First-principles data

Formula; Space group; System; expt.; Theory; Remark; Result
Nb2W2Mo; No. 8; -; -; r2SCAN; -; "a 13.19 Å; unit-cell edge length b 4.555 Å; c-axis length 2.783 Å; calculated density 13.02 g/cc; average nearest-neighbor distance ⟨dNN⟩ 2.755 Å; conventional-cell β 97.90 deg"
HfSiC2; No. 156; -; -; PBE; -; "calculated density 7.219 g/cc; average nearest-neighbor distance ⟨dNN⟩ 1.992 Å; a 3.319 Å; average of the 4 shortest interatomic distances from the Hf site 2.130 Å"
Ta2CrC3; C2/m; -; -; SevenNet-l3i5 (machine-learned potential); -; bulk modulus B0 291 GPa
Pb4CrBi3O13; No. 160; -; -; PBE+U; -; magnetic moment 0.14 μB per atom
GeSe; -; sheet; -; HSE06@PBE; -; E_vac − E_VBM 4.76 eV
Si3C2Ge; No. 156; -; -; r2SCAN+rVV10+SOC; doubtful: it includes the strain energy of another functional's geometry; E_form 0.06 eV atom⁻¹
Pb3SO6; -; sheet; -; PBEsol; -; electron band mass 0.58 mₑ
Mn5Co4Pt; No. 123; -; -; PBEsol; -; V/N 11.8 Å3/atom
PbSrTi2O6; P4mm; +3% uniaxial strain along [110], other dimensions held; Pb0.5Sr0.5TiO3 (alloy): optical gap 3.55 eV (film); WC; -; calculated band-gap energy 1.79 eV
RbInS2; No. 122; -; RbInS2 (C2/c): volume 29.33 Å³/atom (diffraction); PET-OMAD-S (machine-learned potential); -; V/N 29.7 Å3/atom
MgMn6Sn6; No. 191; (0001) in-plane biaxial strain of +2%; unstrained MgMn6Sn6 (P6/mmm): ordered moment 2.32 μB (powder, for Mn, 2 K, neutron diffraction); PBEsol; -; "D(E) averaged from about 0.4 eV below to about 0.4 eV above EF 0.620 states/eV per atom; electron spin polarization in an energy window around EF -30.30 %; largest on-site spin moment 2.316 Bohr magnetons; total energy per atom referenced to zero strain 10.21 meV/atom; direction-averaged in-plane stress σip (positive for tension) 4.805 GPa"
CaSn2ZnSe4; No. 99; -; -; SCAN; -; calculated band-gap energy 0.00 eV
Ba3Zr2Te7; I4/mmm; -; -; r2SCAN+D3(BJ)-ATM; -; D(E) averaged from about 0.4 eV below to about 0.4 eV above EF 0.138 states/eV per atom
Li2NiZrS4; No. 10; -; -; PBEsol; -; average of the 6 shortest interatomic distances from the Zr site 2.550 Å
Rb2CaNiF6; No. 166; -; -; PBE+U; -; "a 6.194 Å; c-axis length 30.94 Å"
alpha-Cs3Sb2Cl9; P321; -0.75% biaxial strain in the (11-20) plane; unstrained Cs3Sb2Cl9 (P321): volume 33.68 Å³/atom (diffraction); PBE; -; V/N 35.6 Å3/atom
Ni9Ga3C; P4/mmm; -; -; PET-OMat-S (machine-learned potential); -; elastic constant C44 83.50 GPa
MoReS4; No. 187; -; -; r2SCAN+rVV10; -; magnetic moment 0.14 μB per atom
TiMoS2Se2; -; ultrathin sheet; -; PBEsol+SOC; doubtful; electronic density of states at the Fermi level N(EF) 0.511 states/eV per atom
HfWSn2O8; Pmmm; -; -; PBE; -; E_form -2.11 eV atom⁻¹
Ge2SnSiO8; Immm; -2.4% biaxial strain in the (010) plane, other dimensions held; -; MACE-MPA-0 (machine-learned potential); -; "total energy per atom referenced to zero strain 23.29 meV/atom; direction-averaged in-plane stress σip (positive for tension) -16.46 GPa"
Rb2TeCl3Br3; No. 160; -; -; PBEsol; -; "a 7.443 Å; c-axis length 18.06 Å; calculated density 3.706 g/cc; average nearest-neighbor distance ⟨dNN⟩ 2.849 Å; minimum first-shell distance around Cl 2.546 Å; maximum first-shell bond length around chlorine 2.546 Å"
PdNi3Si4; Pm; +2.4% uniaxial strain along [001]; -; r2SCAN; -; "D(E) averaged from about 0.2 eV below to about 0.2 eV above EF 0.299 states/eV per atom; total energy per atom referenced to zero strain 3.376 meV/atom; axial stress under uniaxial loading (tensile positive) 3.800 GPa"
Ta3VSe8; No. 156; -; -; HSEsol; -; magnetic moment 0.23 μB per atom
Li2InFeO4; I-4m2; +2.4% shear strain between [100] and [001]; -; LDA; -; calculated band-gap energy 0.00 eV
CdZn3O4; No. 115; -; -; PBE; doubtful: the gap is so narrow that the bands may be inverted; directionally averaged hole effective mass (harmonic mean) 0.172 mₑ
MnCoPtNi; Pmmm; +3% biaxial strain in the (001) plane, other dimensions held; -; PBEsol; -; calculated band-gap energy 0.00 eV
TaNbCN; P3m1; +1.2% biaxial strain in the (0001) plane; -; r2SCAN+rVV10; -; D(E) averaged from about 0.2 eV below to about 0.2 eV above EF 0.577 states/eV per atom
Cs6Fe2O5; No. 12; -; -; r2SCAN; -; largest on-site spin moment 3.480 Bohr magnetons
WMoS3Se; No. 156; -; -; PBE; -; calculated direct band gap 1.141 eV
Rb2FBr; P4/mbm; +1% uniaxial strain along [100], other dimensions held; -; MACE-MPA-0 (machine-learned potential); -; "total energy per atom referenced to zero strain 0.277 meV/atom; axial stress under uniaxial loading (tensile positive) 0.273 GPa"
TiVO4; No. 113; (001) in-plane biaxial strain of +1.5%; -; LAK; -; "D(E) averaged from about 0.4 eV below to about 0.4 eV above EF 0.256 states/eV per atom; electron spin polarization in an energy window around EF 99.42 %; largest on-site spin moment 0.991 Bohr magnetons"